Calculated properties

Crystal & Space group & Case & Theory & Result & lab value \\
\hline
K2ZnTe2 & Ibam & - & HSE06+D3 & calculated energy band gap 2.87 eV & band gap = 3.0 eV (powder, optical) \\
Ca2MnF6 & I4/mmm & (103) facet & r2SCAN+U & specific surface energy 0.47 J/m2 & - \\
Rb2SnO3 & Cmcm & - & HSE06+D3 & volume per atom 18.4 Å³/atom & - \\
La2AlCrO6 & P21/c & - & DFT-r2SCAN & magnetic moment per atom 0.00 μ_B/atom & - \\
Li2BrCl & P4/mmm & - & DFT-HSE06 & calculated energy band gap 6.84 eV & - \\
La2BiTe & R-3m & point defect H_i & r2SCAN+rVV10 & binding energy of a single interstitial H atom -0.03 eV; volume change on inserting one H atom 1.0 Å^3; change in the cell's net magnetic moment due to a single hydrogen interstitial 0.00 Bohr magnetons & - \\
Co8GaB15O32 & P1 & - & r2SCAN+U & formation energy from the elements -2.22 eV/atom & - \\
Ag4ScIr3(SO4)8 & P-1 & spin-restricted & r2SCANh & volume per atom 12.8 Å³/atom & - \\
PdSnSe2 & C2/m & - & r2SCAN+rVV10 & mass density 6.88 g/cm3; energy relative to competing phases 174 meV atom⁻¹; cohesion energy 3.62 eV/atom; DOS at EF 0.30 per eV per atom & - \\
GeAs4Se7 & P-3m1 & - & DFT-HSE06 & calculated minimum direct energy gap 0.61 eV; calculated E_gap with SO coupling 0.54 eV & - \\
KPt4Ge2 & P4_2/mnm & - & r2SCAN+rVV10 & formation energy from the elements -0.43 eV/atom & - \\
SrGdRh4 & F-43m & (110) facet & DFT-r2SCAN & work function 3.40 eV & - \\
Ruddlesden-Popper Ca4Ti3O10 & - & - & r2SCAN+rVV10 & shear modulus μ 90 GPa; Young's modulus E 229 GPa & - \\
AgGaTeS & Cc & - & DFT-HSE06 & calculated energy band gap 1.63 eV & - \\
B6O & R-3m & - & DFT-r2SCAN & volume per atom 7.3 Å³/atom & volume = 7.34 Å³/atom (diffraction) \\
InNb3O9 & P2_1 & - & G0W0@r2SCAN (with r2SCAN's spin-orbit coupling added) & calculated lowest direct G₀W₀ quasiparticle gap including SOC 4.55 eV; calculated G₀W₀+SOC gap difference Eg(direct) − Eg(fundamental) 0.15 eV & - \\
Zr6NiAl2 & P-62m & (11-21) facet, slab: large & RPBE & H adsorption energy (RPBE) -0.99 eV & - \\
AcAu4Zn6 & P-6m2 & (11-21) surface & DFT-r2SCAN & specific surface energy 1.01 J/m2 & - \\
CdZn2S3 & Cmc2_1 & - & DD-r2SCANH with spin-orbit coupling & calculated energy band gap 3.49 eV & - \\
Ba2Nb5O9 & P4/mmm & - & DFT-PBEsol & shear modulus μ 114 GPa; Young's modulus E 287 GPa & - \\
TiGeO3 & R-3 & (0001) facet & HSE06, as a correction to r2SCAN+rVV10 & ionization energy I from DFT-HSE06 5.68 eV; electron affinity (EA) from the HSE06 hybrid functional 3.65 eV & - \\
Li2GeTe3 & C2/m & - & r2SCAN+rVV10 & magnetic moment per atom 0.00 μ_B/atom & - \\
Ge2Te3 & C2/m & - & DFT-HSE06 & calculated minimum direct energy gap 1.32 eV; calculated E_gap with SO coupling 1.11 eV & - \\
CuPdS2 & C2/m & - & DFT-r2SCAN & magnetic moment per atom 0.00 μ_B/atom & - \\